DFT results

* ordered W0.5Mo0.5O3 (space group P2_1/m): PBE0@PBE calculated band-gap energy 3.3 eV
* MgH4ZnO4 (space group P2/m): HSE06@PBE calculated band-gap energy 5.1 eV
* NbFe6Ge6 (space group P6/mmm), spins ferromagnetic: PBE net magnetic moment μ 0.9 μ_B/atom
* PbAl2SrO6 (space group P4/mmm): SevenNet-l3i5 (machine-learned potential) Voigt–Reuss–Hill shear modulus 56.79 GPa, VRH Young's modulus 152.4 GPa, elastic stiffness c11 217.3 GPa, elastic stiffness c12 139.9 GPa, elastic stiffness c13 124.4 GPa, elastic stiffness c33 234.3 GPa
* ordered Mg0.5Cd0.5 (space group P3m1), +4.5% biaxial strain in the (0001) plane, other dimensions held: CHGNet 0.3.0 (machine-learned potential) strain energy Es 18.29 meV atom⁻¹, average in-plane stress (tensile positive) 2.506 GPa
* LaGaPb (space group P63/mmc): MACE-MPA-0 (machine-learned potential) lowest zone-centre optic mode frequency (negative when imaginary) -67.06 1/cm
* LuCrSn4 (space group Cmmm): PBE maximum local spin moment 3.060 Bohr magnetons
* A7 Sb, at 1.5 GPa: PBE mean atomic volume 31 A^3/atom; vs experimental value: Sb (R-3m) at ambient pressure: volume 30.20 Å³/atom (diffraction)
* ordered W0.25Mo0.75O3 (space group Pm), +2.4% uniaxial strain along [100], other dimensions held: PBEsol electron effective mass m* 1.12 mₑ
* AlGaIn2O6 (space group Cm): PBEsol low-frequency dielectric constant 15
* Al2GaN3 (space group P3m1), +0.75% biaxial strain in the (10-10) plane: PBE electron effective mass m* 0.24 mₑ
* Ti2WNbO8 (space group Pm), +3.6% biaxial strain in the (100) plane, other dimensions held: PBEsol average nearest-neighbor distance 1.983 Å, minimum first-shell distance around O 1.917 Å, maximum first-shell O–neighbour separation r_max 2.162 Å